Q: What does r2SCAN give for CsRbH4As2 [Pm]?
A: The calculated direct gap Eg,dir is 1.965 eV.

Q: What does optB86b-vdW give for TaZrSi [No. 129]?
A: The average volume per atom is 18.1 Å3/atom.

Task: estimate the MACE-MPA-0 (machine-learned potential) result for CuCrTe4 [No. 10] (ε_biax = +1.5% in the (100) plane) (remark: without LO-TO splitting).
Answer: maximum zone-center phonon frequency (no LO-TO splitting) 201 1/cm

Q: What does DD-r²SCANH give for CsHO [No. 36] (+3% equibiaxial strain in (001), other strain components zero)?
A: The calculated VBM–CBM gap is 7.31 eV.

Q: What does HSE06 give for NiCoGe2 [No. 26]?
A: The average volume per atom is 12.9 Å3/atom.

Task: estimate the B3LYP result for ZnO [I4/m].
Answer: calculated direct gap Eg,dir 3.020 eV
When ZnO (adamantine, P63mc) is measured, the band gap is 3.3 eV (300 K).

Task: estimate the r2SCAN result for corundum-type In2O3 [No. 167] (remark: without LO-TO splitting).
Answer: maximum zone-center phonon frequency (no LO-TO splitting) 611 1/cm
When it is measured, the highest zone-centre phonon is 590.3 cm⁻¹ (powder, room-temperature Raman scattering).

Q: What does AM05 give for ZrHf3Ge4Sb4 [No. 107]?
A: The density of states within about 0.4 eV of the Fermi energy is 0.338 states/eV per atom.

Q: What does r²SCAN+D3(BJ) give for Sr4OSe3 [No. 166]?
A: The me* is 0.42 m₀.

Task: estimate the optPBE-vdW result for TaSe2 [R-3m] (+3% biaxial strain in the (0001) plane).
Answer: average volume per atom 24.7 Å3/atom
In the lab, unstrained TaSe2 (P63/mmc) shows a volume of 21.75 Å³/atom (diffraction).

Q: What does r2SCAN give for Y4Te3S4 [C2/m] (+1.2% shear strain between [100] and [010]) (remark: without LO-TO splitting)?
A: The maximum zone-center phonon frequency (no LO-TO splitting) is 320 1/cm.

Task: estimate the HSE06+BSE result for CdCN2 [No. 166].
Answer: binding energy E_bind of the lowest momentum-direct exciton 0.414 eV and BSE refractive index at 589 nm 2.134

Task: estimate the PBEsol result for Sr2Li2PSb [No. 187].
Answer: average volume per atom 24.5 Å3/atom

Q: What does r2SCAN give for Ga4InN5 [No. 119]?
A: The calculated direct gap Eg,dir is 1.373 eV.
Experimentally, Ga4InN5 (alloy, P63mc) has a band gap of 2.58 eV (film, 51 nm, band-edge photoluminescence peak).

Task: estimate the N12 result for AuNa2KSe2 [No. 58].
Answer: E_f -0.75 eV atom⁻¹

Task: estimate the AM05+U result for rhombohedral CuLaO3 (ε_biax = -0.5% in the (10-10) plane).
Answer: density of states within about 0.2 eV of the Fermi energy 0.302 states/eV per atom

Task: estimate the PBEsol result for AlGaInP3 [No. 156] (ε_biax = +0.5% in the (0001) plane).
Answer: average volume per atom 22.1 Å3/atom

Task: estimate the r2SCAN result for GaCdAsSe [No. 160].
Answer: average volume per atom 25.5 Å3/atom

Task: estimate the LDA result for Al2BaS2Se2 [No. 66].
Answer: calculated direct gap Eg,dir 3.169 eV

Q: What does N12 give for TaNb2Mo2Rh [I4mm] (at 16 GPa)?
A: The density of states within about 0.4 eV of the Fermi energy is 0.673 states/eV per atom.

Task: estimate the SevenNet-l3i5 (machine-learned potential) result for Nb4C2PS [No. 187].
Answer: elastic constant C44 76.89 GPa, ν_VRH 0.327, longitudinal sound velocity vl (polycrystalline) 6.228 km/s, isotropic aggregate VS 3.156 km/s and Debye characteristic temperature from elastic data 437.6 K

Q: What does r2SCAN give for Sc2SnO [R-3m] (remark: doubtful)?
A: The unscreened plasma frequency along c is 2.683 eV and the c-axis resistivity–mean free path product is 41.93 10⁻¹⁶ Ω m².

Q: What does r2SCAN give for BaMg3S4 [P63/mmc]?
A: The wavenumber of the lowest-lying optical phonon at the Brillouin zone centre (negative if imaginary) is 39.70 1/cm, the mean electronic dielectric constant ε∞ is 5.144, the mean long-wavelength refractive index is 2.268 and the signed birefringence (nε − nω) is 0.080.

Task: estimate the r2SCAN result for CaAg2S2 [P-3m1].
Answer: elastic constant C13 45.82 GPa, elastic constant C33 98.62 GPa, elastic constant C44 32.51 GPa, ν_VRH 0.306, longitudinal sound velocity vl (polycrystalline) 4.522 km/s and isotropic aggregate VS 2.389 km/s